First-principles data

r2SCAN predicts that ZnGaAlS4 [I-4, tetragonal] has a formation energy of -1.04 eV/atom.

PBE0 gives SmAlO3 perovskite a formation energy of -3.46 eV/atom. In experiments on it, the formation enthalpy is -1790 kJ/mol (perovskite, 298 K).

r2SCAN gives Ca2Rh3Si [R-3m, rhombohedral] a formation energy of -0.74 eV/atom.

HSE06 gives InGaTe [P3m1, trigonal] a formation energy of -0.18 eV/atom.

r²SCAN+rVV10 gives KIr2Sb2 [I4/mmm] a formation energy of -0.32 eV/atom.

r2SCAN gives BaSrCe2O6 [P2_1/m, monoclinic] a formation energy of -3.42 eV/atom.

r2SCAN gives LaTeI [Pnma, orthorhombic] a formation energy of -1.82 eV/atom.

r2SCAN predicts that TiAl4C4 [P-3m1] has a formation energy of -0.33 eV/atom.

r2SCAN predicts that Zr3SnC [Cmcm] has a formation energy of -0.79 eV/atom.

r2SCAN gives ThAl4Si2 [Cmmm] a formation energy of -0.24 eV/atom.

r2SCAN predicts that CaMnSe2 [R-3m] has a formation energy of -1.57 eV/atom.

r²SCANh predicts that gamma-Bi2Sn2O7 has a formation energy of -1.58 eV/atom.

r²SCAN+rVV10 predicts that CsYTe4 [P4/nbm] has a formation energy of -1.13 eV/atom.

r2SCAN gives TmTaC2 [R-3m] a formation energy of -0.74 eV/atom.

HSE06 predicts that CuGeAsTe [Pca2_1, orthorhombic] has a formation energy of -0.12 eV/atom.

HSEsol gives Ca2PdH4 [Pnma] a formation energy of -0.68 eV/atom.

HSE06+D3 predicts that Bi2Te3 [Pnma, orthorhombic] has a formation energy of -0.21 eV/atom. In experiments on Bi2Te3 (R-3m), the formation enthalpy is -79.21 kJ/mol (powder, 298 K, EMF of concentration cells).

r2SCAN gives K3NdSb2O6 [P-3, trigonal] a formation energy of -2.13 eV/atom.

r2SCAN gives Sc5Si2Te2 [Cmce, orthorhombic] a formation energy of -1.06 eV/atom.

HSE06 predicts that MgTiN2 [P2/c, monoclinic] has a formation energy of -1.45 eV/atom.

HSE06 gives SnO(SO4) [Pnma] a formation energy of -1.41 eV/atom.

r2SCAN predicts that In3Te2 [R-3m, rhombohedral] has a formation energy of -0.35 eV/atom.

r2SCAN gives Y3MgIn2 [P-3m1, trigonal] a formation energy of -0.51 eV/atom.

r2SCAN predicts that Nd3Co2B2N3 [I4/mmm, tetragonal] has a formation energy of -1.12 eV/atom.

r²SCAN+rVV10 gives strontium hexaaluminate (SrAl12O19) a formation energy of -3.38 eV/atom.

r2SCAN gives Ta2NbAu2 [I4/mmm, tetragonal] a formation energy of -0.18 eV/atom.

HSE06 gives K2MgGeTe4 [I-42m] a formation energy of -0.82 eV/atom.

HSE06+D3 gives TlAgSe [Pnma, orthorhombic] a formation energy of -0.29 eV/atom. As measured, TlAgSe (Pnma) has a formation enthalpy of -74.3 kJ/mol (298 K, EMF).

vdW-DF3-opt2 gives zinc-blende AlP [F-43m] a formation energy of -0.66 eV/atom. Measurements on it find a formation enthalpy of -166.5 kJ/mol (single crystal, 298 K).

r2SCAN predicts that CaY2Te4 [P2/m, monoclinic] has a formation energy of -1.75 eV/atom.

HSE06 predicts that chalcopyrite CdGeP2 [I-42d, tetragonal] has a formation energy of -0.16 eV/atom. Experimentally, CdGeP2 (I-42d) has a formation enthalpy of -97.2 kJ/mol, or -0.252 eV/atom.

r²SCAN+rVV10 predicts that HfTaSe [P4/nmm, tetragonal] has a formation energy of -0.87 eV/atom.